{"compound": "Ba3Bi2O6", "space_group": "I4/mmm", "method": "MACE-MPA-0 (machine-learned potential)", "isotropic shear modulus μ (Hill approximation) [GPa]": 34.48, "VRH-averaged elastic modulus E [GPa]": 88.37, "c11 [GPa]": 143.3, "c12 [GPa]": 54.03, "c13 [GPa]": 28.50, "c33 [GPa]": 109.7}
{"compound": "SrCaO2", "space_group": "R-3m", "method": "LDA", "isotropic shear modulus μ (Hill approximation) [GPa]": 72.31, "VRH-averaged elastic modulus E [GPa]": 179.2, "c11 [GPa]": 204.1, "c12 [GPa]": 65.87, "c13 [GPa]": 71.31}
{"compound": "CuAu-ordered InGaP2", "method": "LDA", "isotropic shear modulus μ (Hill approximation) [GPa]": 42.67, "VRH-averaged elastic modulus E [GPa]": 108.5, "c11 [GPa]": 143.4, "c12 [GPa]": 32.76, "c13 [GPa]": 60.11}
{"compound": "YAlAs2", "space_group": "P4/mmm", "method": "PET-OMat-S (machine-learned potential)", "isotropic shear modulus μ (Hill approximation) [GPa]": 36.18, "VRH-averaged elastic modulus E [GPa]": 93.94, "c11 [GPa]": 133.2, "c12 [GPa]": 61.54, "c13 [GPa]": 42.60, "c33 [GPa]": 139.5}
{"compound": "Ti2MnFe", "space_group": "P4/mmm", "method": "SevenNet-l3i5 (machine-learned potential)", "isotropic shear modulus μ (Hill approximation) [GPa]": 52.08, "VRH-averaged elastic modulus E [GPa]": 145.1, "c11 [GPa]": 331.9, "c12 [GPa]": 169.4, "c13 [GPa]": 172.1, "c33 [GPa]": 350.3}
{"compound": "Sn5Ge3Si4", "space_group": "P3m1", "method": "PET-OMat-S (machine-learned potential)", "isotropic shear modulus μ (Hill approximation) [GPa]": 30.75, "VRH-averaged elastic modulus E [GPa]": 76.57, "c11 [GPa]": 91.02, "c12 [GPa]": 29.23, "c13 [GPa]": 24.88, "c33 [GPa]": 111.6}
{"compound": "CdMnSe2", "space_group": "R-3m", "method": "MACE-MPA-0 (machine-learned potential)", "isotropic shear modulus μ (Hill approximation) [GPa]": 25.67, "VRH-averaged elastic modulus E [GPa]": 67.96, "c11 [GPa]": 100.1, "c12 [GPa]": 44.63, "c13 [GPa]": 47.85, "c33 [GPa]": 96.99}
{"compound": "HgZnSSe", "space_group": "R3m", "method": "PBE", "remark": "doubtful", "isotropic shear modulus μ (Hill approximation) [GPa]": 18.76, "VRH-averaged elastic modulus E [GPa]": 50.21, "c11 [GPa]": 75.23, "c12 [GPa]": 35.83, "c13 [GPa]": 36.60, "c33 [GPa]": 102.4}
{"compound": "rubidium hydride", "space_group": "Fm-3m", "system": "in the KH lattice", "method": "rev-vdW-DF2", "isotropic shear modulus μ (Hill approximation) [GPa]": 12.15, "VRH-averaged elastic modulus E [GPa]": 31.13, "c11 [GPa]": 57.58, "c12 [GPa]": 6.71, "c44 [GPa]": 7.04}
{"compound": "In7N4P3", "space_group": "R3m", "method": "PET-MAD-S 1.6 (machine-learned potential)", "isotropic shear modulus μ (Hill approximation) [GPa]": 40.48, "VRH-averaged elastic modulus E [GPa]": 106.3, "c11 [GPa]": 156.9, "c12 [GPa]": 62.08, "c13 [GPa]": 57.43, "c33 [GPa]": 186.7}
{"compound": "RbLi2CuO2", "space_group": "I4mm", "method": "MACE-MPA-0 (machine-learned potential)", "remark": "doubtful: it relaxed to a cell whose proportions differ from the given one's by over 8%", "isotropic shear modulus μ (Hill approximation) [GPa]": 15.22, "VRH-averaged elastic modulus E [GPa]": 41.62, "isotropic Poisson ratio (VRH)": 0.368}
{"compound": "NbWCo6", "space_group": "P-6m2", "method": "MACE-MPA-0 (machine-learned potential)", "isotropic shear modulus μ (Hill approximation) [GPa]": 111.8, "VRH-averaged elastic modulus E [GPa]": 291.8, "c11 [GPa]": 418.5, "c12 [GPa]": 169.7, "c13 [GPa]": 154.7, "c33 [GPa]": 448.9}
{"compound": "body-centered cubic vanadium", "method": "PET-OMat-S (machine-learned potential)", "isotropic shear modulus μ (Hill approximation) [GPa]": 11.83, "VRH-averaged elastic modulus E [GPa]": 34.66, "c11 [GPa]": 236.1, "c12 [GPa]": 130.8, "c44 [GPa]": 1.16, "isotropic Poisson ratio (VRH)": 0.465, "experiment": "shear modulus 46.7 GPa (A2), Young's modulus 131 GPa (bcc, 298 K), C11 232.4 GPa (bcc), C12 119 GPa (cubic, single crystal, 293 K), C44 43 GPa (single crystal, 300 K), Poisson's ratio 0.36 (commercial-purity metal)"}
{"compound": "TiTaNb2Co8", "space_group": "R3m", "method": "MACE-MPA-0 (machine-learned potential)", "isotropic shear modulus μ (Hill approximation) [GPa]": 72.34, "VRH-averaged elastic modulus E [GPa]": 195.7, "c11 [GPa]": 321.3, "c12 [GPa]": 172.9, "c13 [GPa]": 167.4, "c33 [GPa]": 333.5}
{"compound": "monoclinic indium monoselenide", "method": "PET-OMAD-S+D3(BJ) (machine-learned potential)", "isotropic shear modulus μ (Hill approximation) [GPa]": 19.70, "VRH-averaged elastic modulus E [GPa]": 52.05, "isotropic Poisson ratio (VRH)": 0.321}
{"compound": "Al8P2As3Sb3", "space_group": "P3m1", "method": "MACE-MPA-0 (machine-learned potential)", "isotropic shear modulus μ (Hill approximation) [GPa]": 31.12, "VRH-averaged elastic modulus E [GPa]": 81.52, "c11 [GPa]": 109.7, "c12 [GPa]": 50.83, "c13 [GPa]": 47.17, "c33 [GPa]": 135.4}
{"compound": "rock-salt indium(III) nitride", "system": "in the ScN lattice", "method": "MACE-MPA-0 (machine-learned potential)", "isotropic shear modulus μ (Hill approximation) [GPa]": 139.1, "VRH-averaged elastic modulus E [GPa]": 364.6, "c11 [GPa]": 524.6, "c12 [GPa]": 218.9, "c44 [GPa]": 130.6, "isotropic Poisson ratio (VRH)": 0.311}
{"compound": "Sn4S5Se3", "space_group": "P3m1", "method": "LDA", "isotropic shear modulus μ (Hill approximation) [GPa]": 24.00, "VRH-averaged elastic modulus E [GPa]": 59.84, "c11 [GPa]": 129.0, "c12 [GPa]": 34.90, "c13 [GPa]": 17.27}
{"compound": "Cd2Sn2SSe3", "space_group": "R3m", "method": "PET-MAD-S 1.6 (machine-learned potential)", "isotropic shear modulus μ (Hill approximation) [GPa]": 24.12, "VRH-averaged elastic modulus E [GPa]": 63.75, "c11 [GPa]": 90.12, "c12 [GPa]": 45.01, "c13 [GPa]": 44.54, "c33 [GPa]": 87.13}
{"compound": "2H-gallium(III) phosphide", "method": "LDA", "isotropic shear modulus μ (Hill approximation) [GPa]": 55.73, "VRH-averaged elastic modulus E [GPa]": 138.5, "c11 [GPa]": 171.2, "c12 [GPa]": 56.60, "c13 [GPa]": 37.72, "experiment": "GaP (F-43m): shear modulus 56.5 GPa, Young's modulus 140 GPa"}
{"compound": "ZrPdSn", "space_group": "F-43m", "method": "MACE-MPA-0+D3(BJ) (machine-learned potential)", "isotropic shear modulus μ (Hill approximation) [GPa]": 47.71, "VRH-averaged elastic modulus E [GPa]": 127.4, "c11 [GPa]": 183.3, "c12 [GPa]": 101.9, "c44 [GPa]": 53.04, "isotropic Poisson ratio (VRH)": 0.335}
{"compound": "rock-salt LaN", "space_group": "Fm-3m", "method": "PET-OMAD-S (machine-learned potential)", "isotropic shear modulus μ (Hill approximation) [GPa]": 51.78, "VRH-averaged elastic modulus E [GPa]": 141.2, "c11 [GPa]": 243.2, "c12 [GPa]": 137.6, "c44 [GPa]": 51.13, "isotropic Poisson ratio (VRH)": 0.364}
{"compound": "SrAg2ZrTe4", "space_group": "Cmm2", "method": "SevenNet-l3i5 (machine-learned potential)", "isotropic shear modulus μ (Hill approximation) [GPa]": 10.29, "VRH-averaged elastic modulus E [GPa]": 26.19, "isotropic Poisson ratio (VRH)": 0.272, "longitudinal acoustic velocity (polycrystalline average) [km/s]": 2.416, "speed of sound (shear waves, polycrystal) [km/s]": 1.352, "θ_D^el [K]": 139.2}
{"compound": "CdZn2Te3", "space_group": "P3m1", "method": "r2SCAN+D3(BJ)", "isotropic shear modulus μ (Hill approximation) [GPa]": 20.67, "VRH-averaged elastic modulus E [GPa]": 54.26, "c11 [GPa]": 78.93, "c12 [GPa]": 32.89, "c13 [GPa]": 29.84}
{"compound": "Rb2NaYF6", "space_group": "Fm-3m", "system": "in the Cs2NaYF6 lattice", "method": "PET-MAD-S 1.6+D3(BJ) (machine-learned potential)", "isotropic shear modulus μ (Hill approximation) [GPa]": 19.71, "VRH-averaged elastic modulus E [GPa]": 48.28, "c11 [GPa]": 61.04, "c12 [GPa]": 13.36, "c44 [GPa]": 17.35, "isotropic Poisson ratio (VRH)": 0.225}
{"compound": "silicon", "space_group": "Ia-3", "method": "MACE-MPA-0 (machine-learned potential)", "isotropic shear modulus μ (Hill approximation) [GPa]": 49.98, "VRH-averaged elastic modulus E [GPa]": 120.0, "energy relative to the lonsdaleite phase [meV per atom]": 142.5, "isotropic Poisson ratio (VRH)": 0.201, "Vickers hardness predicted by an empirical model [GPa]": 7.547, "longitudinal acoustic velocity (polycrystalline average) [km/s]": 7.259, "experiment": "Si (Fd-3m): shear modulus 63.7 GPa (300 K), Young's modulus 179 GPa (single crystal, 298 K, whisker), microindentation hardness 11.27 GPa, longitudinal speed of sound 8430 m/s; Si (cubic, Fd-3m): Poisson's ratio 0.28"}
{"compound": "Cs2RbTaO8", "space_group": "I-42m", "method": "LDA", "isotropic shear modulus μ (Hill approximation) [GPa]": 12.95, "VRH-averaged elastic modulus E [GPa]": 35.06, "c11 [GPa]": 83.80, "c12 [GPa]": 27.84, "c13 [GPa]": 21.11}
{"compound": "WC-type niobium mononitride", "space_group": "P-6m2", "method": "MACE-MPA-0 (machine-learned potential)", "isotropic shear modulus μ (Hill approximation) [GPa]": 177.5, "VRH-averaged elastic modulus E [GPa]": 465.0, "c11 [GPa]": 658.6, "c12 [GPa]": 277.7, "c13 [GPa]": 252.7, "c33 [GPa]": 798.4, "experiment": "NbN (hexagonal epsilon, P63/mmc): shear modulus 201 GPa (ceramic, 300 K, ultrasonic measurements), Young's modulus 510 GPa (ceramic, 300 K, ultrasonic measurements)"}
{"compound": "CeSn3", "space_group": "Pm-3m", "method": "PET-OMat-S (machine-learned potential)", "isotropic shear modulus μ (Hill approximation) [GPa]": 29.37, "VRH-averaged elastic modulus E [GPa]": 75.53, "c11 [GPa]": 83.03, "c12 [GPa]": 46.57, "c44 [GPa]": 40.45, "isotropic Poisson ratio (VRH)": 0.286, "experiment": "Young's modulus 69 GPa (nanoindentation), C11 81 GPa"}
{"compound": "SnGe3Te4", "space_group": "R-3m", "method": "PET-OMat-S (machine-learned potential)", "isotropic shear modulus μ (Hill approximation) [GPa]": 26.57, "VRH-averaged elastic modulus E [GPa]": 65.69, "c11 [GPa]": 75.77, "c12 [GPa]": 16.77, "c13 [GPa]": 31.59, "c33 [GPa]": 61.82, "experiment": "SnGe3Te4 (alloy, R3m): shear modulus 16.5 GPa (resonant ultrasound spectroscopy at room temperature), Young's modulus 42.9 GPa (resonant ultrasound spectroscopy at room temperature)"}
{"compound": "Fe6Cd2CN", "space_group": "P4/mmm", "method": "SevenNet-0 (machine-learned potential)", "isotropic shear modulus μ (Hill approximation) [GPa]": 61.82, "VRH-averaged elastic modulus E [GPa]": 166.8, "c11 [GPa]": 314.5, "c12 [GPa]": 121.9, "c13 [GPa]": 122.4, "c33 [GPa]": 300.1}
{"compound": "Y2AgGa", "space_group": "P4/mmm", "method": "PET-OMat-S (machine-learned potential)", "isotropic shear modulus μ (Hill approximation) [GPa]": 24.07, "VRH-averaged elastic modulus E [GPa]": 64.08, "c11 [GPa]": 75.42, "c12 [GPa]": 56.44, "c13 [GPa]": 56.18, "c33 [GPa]": 82.22}